Calculated properties

crystal	space group	case	theory	remark	top zone-centre optical mode [cm⁻¹]	expt.
AlN	F-43m	-	GGA-PBE	without LO-TO splitting	638	AlN (F-43m): highest zone-centre phonon = 646 cm⁻¹ (film, infrared spectroscopic ellipsometry)
VMo2N3	P-3m1	-	SevenNet-0 (machine-learned potential)	without LO-TO splitting	691	-
In2AlSb3	I-4m2	-0.5% (001) biaxial strain	PET-OMat-S (machine-learned potential)	without LO-TO splitting	296	-
NbWS2Se2	P-6m2	-	GFN1-xTB (tight binding)	without LO-TO splitting	433	-